Simulation summary

* SrSeO$_{3}$ (strontium selenite) (Pnma, orthorhombic): r2SCAN lattice parameter a 12.52 Å, b 5.476 Å, unit cell dimension c 4.469 Å
* Cr3NAs (I4/mcm): r2SCAN lattice parameter a 5.309 Å, unit cell dimension c 8.107 Å, density 7.119 g/cc, avg. NN distance r$_{NN}$ 2.062 Å, minimum distance between any two atoms 1.949 Å [measured: a = 5.36, c = 8.066 Å (diffraction)]
* CoPtNi5 (R3m): PBEsol lattice parameter a 2.544 Å, unit cell dimension c 42.45 Å, density 11.47 g/cc, avg. NN distance r$_{NN}$ 2.454 Å, minimum distance between any two atoms 2.432 Å
* WAlO$_{4}$ (C2/m, monoclinic), substitutional Co impurity at the Al site, 1 out of 8: r2SCAN (remark: doubtful: the cells may differ in a second way, such as a distortion that only some of them made, so their differences needn't come from the stated change) lattice parameter a 9.149 Å, b 5.695 Å, unit cell dimension c 4.575 Å, average distance from the dopant site to its 6 nearest neighbors 1.883 Å, relative variation of the volume per atom 0.258 %
* Ti$_{4}$C$_{3}$Bi (P6$_{3}$/mmc, hexagonal): r2SCAN lattice parameter a 3.174 Å, unit cell dimension c 23.67 Å
* Nb$_{2}$Ni$_{9}$Cu (P4/mmm, tetragonal), substitutional Au impurity at the Cu site, 1 out of 4: r2SCAN lattice parameter a 3.616 Å, unit cell dimension c 10.76 Å, average distance from the dopant site to its 12 nearest neighbors 2.588 Å, relative variation of the volume per atom 1.174 %
* V$_{2}$S (P4/nmm, tetragonal): r2SCAN+D3(BJ) lattice parameter a 3.063 Å, unit cell dimension c 8.865 Å, density 5.347 g/cc, avg. NN distance r$_{NN}$ 2.399 Å, average bond length from S to its 5 closest atoms 2.384 Å
* Rb$_{2}$KP (Cmcm, orthorhombic): HSE06 lattice parameter a 5.781 Å, unit cell dimension c 10.68 Å, density 2.589 g/cc, avg. NN distance r$_{NN}$ 3.441 Å, average bond length from P to its 11 closest atoms 3.622 Å
* ZnSiO$_{3}$ (zinc metasilicate) (Ibam, orthorhombic): r2SCAN lattice parameter a 9.358 Å, b 10.87 Å, unit cell dimension c 5.475 Å
* ordered In$_{0.25}$Al$_{0.75}$P$_{0.5}$Sb$_{0.5}$ (Cmm2, orthorhombic): r2SCAN lattice parameter a 8.329 Å, b 8.392 Å, unit cell dimension c 5.935 Å
* Cd7ZnSeTe7 (Cm): r2SCAN lattice parameter a 7.895 Å, b 4.558 Å, unit cell dimension c 29.96 Å
* CaTiN$_{2}$ (Pmmn, orthorhombic): r2SCAN lattice parameter a 3.634 Å, b 3.904 Å, unit cell dimension c 7.530 Å [measured: a = 3.613, b = 3.937, c = 7.542 Å (293 K, diffraction, on the paper's own axes)]
* D022 Pd$_{3}$In, substitutional Co impurity at the Pd site (site 1 of 2), 1 out of 24: r2SCAN lattice parameter a 4.130 Å, unit cell dimension c 7.469 Å, average distance from the dopant site to its 12 nearest neighbors 2.796 Å, relative variation of the volume per atom -0.394 %
* Be$_{3}$CdZn$_{2}$Te$_{6}$ (P3m1, trigonal): r2SCAN lattice parameter a 4.189 Å, unit cell dimension c 21.00 Å
* stannite-type copper zinc tin sulphide, substitutional Pt impurity at the Cu site, 1 out of 10: r2SCAN lattice parameter a 5.406 Å, unit cell dimension c 10.92 Å, average distance from the dopant site to its 4 nearest neighbors 2.365 Å, relative variation of the volume per atom 0.633 %
* NiAuSn$_{3}$ (P2$_{1}$/c, monoclinic): r2SCAN lattice parameter a 7.523 Å, b 6.483 Å, unit cell dimension c 9.771 Å, density 9.793 g/cc, avg. NN distance r$_{NN}$ 2.656 Å, β (conventional cell) 119.5 degrees